MoAl5 (P6322), Au substituting for Mo, 1 in 8
functional: r²SCAN
mean density of states in a window of roughly ±0.4 eV centred on E_F: 0.224 states/eV per atom

Co5InAl4 (No. 123), (110)-oriented surface, 6.0 Å thick film
functional: PBEsol
mean density of states in a window of roughly ±0.2 eV centred on E_F: 1.001 states/eV per atom

CaRhCu4 (No. 216), neutral Cu vacancy (V_{Cu}), simulation box of 24 atoms
functional: r²SCAN
mean outward displacement of first-shell atoms from the defect site: 0.046 Å
maximum displacement of a host atom from its unrelaxed position: 0.173 Å

HgZn4Te5 (No. 119), Bi atom occupying a Te lattice site (Bi_{Te}) (site 1 of 3), 1-in-25 replacement
functional: HSE06
remark: doubtful
total magnetization of the cell: 1 Bohr magnetons

VCuAl, film, in (001) orientation,, thickness ≈ 8 Å, Mn substituted for the outermost Cu
functional: optB86b-vdW
mean density of states in a window of roughly ±0.2 eV centred on E_F: 0.888 states/eV per atom
spin polarisation of the electronic states near the Fermi level: -14.93 %
largest local magnetic moment (spin contribution): 3.631 Bohr magnetons

Ba2Cu2Cd2S5 (No. 12), Ag atom occupying a Cu lattice site (Ag_{Cu}), 1-in-6 replacement
functional: HSE06
remark: doubtful: it includes the strain energy of another functional's geometry
energy of substitution: 0.33 eV

Sr2CuP2O8 (No. 12), (001)-oriented surface, 6.3 Å thick film
functional: PBEsol
remark: not the ground state
surface energy σ: 0.37 J m⁻²

MgPt2In (P4/mmm), Pb substituting for In, 1 in 8
functional: r²SCAN
lattice parameter a: 4.193 Å
lattice constant c: 3.791 Å
⟨d⟩ from the doped site to its 12 NNs: 2.910 Å
relative change in mean atomic volume: 0.933 %

zinc silicate (No. 121), (101)-oriented surface, 12.1 Å thick film
functional: PBEsol
calculated electronic band gap: 2.76 eV
measured: bulk Zn2SiO4 (willemite, R-3): band gap = 5.4 eV

Al5Ga3N4P4 (No. 1)
functional: PBEsol+D3(BJ)
calculated electronic band gap: 0.27 eV

RbZn2BO3Br2 (No. 155), Ga atom occupying a Zn lattice site (Ga_{Zn}), 1-in-8 replacement
functional: r2SCAN+D3(BJ)-ATM
energy of substitution: 1.57 eV

ZrNi4Ga (No. 216), Pb atom occupying a Ga lattice site (Pb_{Ga}), 1-in-4 replacement
functional: r2SCAN+SOC
energy of substitution: 1.36 eV

Mg3Zn8Ga (No. 8), neutral Mg vacancy (V_{Mg}) (next to 4 Mg and 12 Zn), 36 atoms per supercell, pure elements as reference
functional: PBEsol
formation enthalpy: 1.05 eV

VIrCuGa (No. 216), (110)-oriented surface, 18.9 Å thick film
functional: r²SCAN
calculated electronic band gap: 0.00 eV

Cu5ZnO8 (No. 216), neutral Zn-on-Cu antisite defect (Zn_{Cu}) (4-fold site), simulation box of 28 atoms
functional: HSE06
mean density of states in a window of roughly ±0.4 eV centred on E_F: 0.001 states/eV per atom
total magnetization of the cell: 17 Bohr magnetons
largest local magnetic moment (spin contribution): 1.098 Bohr magnetons

SmCoSi3 (No. 42)
functional: PBEsol
lattice parameter a: 5.709 Å
unit-cell edge length b: 5.719 Å
lattice constant c: 9.539 Å

Mn3CrPt12 (No. 229)
functional: LDA
E_form: -0.22 eV per atom

Zn3Ta2O8 (No. 15), Co atom occupying a Ta lattice site (Co_{Ta}), 1-in-4 replacement
functional: DD-RSH-CAM
calculated energy of the lowest unoccupied state relative to the highest occupied state: 3.560 eV
total magnetization of the cell: 2 Bohr magnetons
largest local magnetic moment (spin contribution): 1.667 Bohr magnetons

In5AlP4As2 (No. 115), Ga atom occupying an In lattice site (Ga_{In}) (next to 4 As), 1-in-20 replacement
functional: WC
remark: doubtful: it includes the strain energy of another functional's geometry
energy of substitution: -0.24 eV

CsAuO (No. 139)
functional: HSE06
density ρ: 6.932 g/cm3
avg. NN distance r_NN: 2.371 Å
lattice parameter a: 10.31 Å
lattice constant c: 6.237 Å
average distance from Cs to its 4 nearest neighbors: 3.096 Å
measured: a = 10.16, c = 6.17 Å (diffraction); CsAuO (tetragonal, KAgO type, I-4): density = 7.21 g/cm³ (X-ray)

La2RhSi3 (No. 191), neutral La-on-Rh antisite defect (La_{Rh}), 24 atoms per supercell, pure elements as reference
functional: PET-OMAD-S (machine-learned potential)
formation enthalpy: 2.76 eV

Ba2MgZn3Ga4 (P-4m2), neutral Ga vacancy (site 1 of 3), 30-atom cell, from the pure elements
functional: LDA
remark: doubtful: it includes the strain energy of another functional's geometry
formation enthalpy: 1.38 eV

Sr2La6LiMg3 (No. 107)
functional: PET-OMat-S (machine-learned potential)
E_form: 0.02 eV per atom

Sc6Al2N (No. 225), Pb atom occupying an Al lattice site (Pb_{Al}), 1-in-8 replacement
functional: LDA
remark: doubtful: it includes the strain energy of another functional's geometry
energy of substitution: -0.45 eV

Ta2VO6 (P42/mnm), Se substituting for O (site 2 of 2), 1 in 24
functional: r²SCAN
remark: not the ground state
lattice parameter a: 4.833 Å
lattice constant c: 9.215 Å
⟨d⟩ from the doped site to its 3 NNs: 2.395 Å
relative change in mean atomic volume: 3.726 %

YC3O6H3 (No. 160)
functional: HSE06
lattice parameter a: 10.38 Å
lattice constant c: 3.965 Å

VRu, (110) film, about 13 Å thick, with Cu for the outermost Ru
functional: r²SCAN
remark: doubtful
workfunction: 4.40 eV

Zn4STe3 (I-42m), (100) surface, 8.8 Å film
functional: r²SCAN
E_vac − E_CBM: 3.73 eV

Y5Ag (No. 123), (110)-oriented surface, 7.5 Å thick film
functional: r²SCAN
surface energy σ: 0.97 J m⁻²

Au4InSnSb2 (I4/mmm)
functional: HSE06
remark: doubtful
mean density of states in a window of roughly ±0.2 eV centred on E_F: 0.440 states/eV per atom

In3AlP3Sb (No. 6), neutral Al-on-Sb antisite defect (Al_{Sb}), simulation box of 32 atoms
functional: r²SCAN
mean outward displacement of first-shell atoms from the defect site: -0.102 Å
maximum displacement of a host atom from its unrelaxed position: 0.426 Å

Mg2Zn6S7Se (No. 6), P atom occupying a S lattice site (P_{S}) (site 1 of 7), 1-in-14 replacement
functional: r2SCAN+D3(BJ)-ATM
remark: doubtful
total magnetization of the cell: 0.333 Bohr magnetons
largest local magnetic moment (spin contribution): 0.136 Bohr magnetons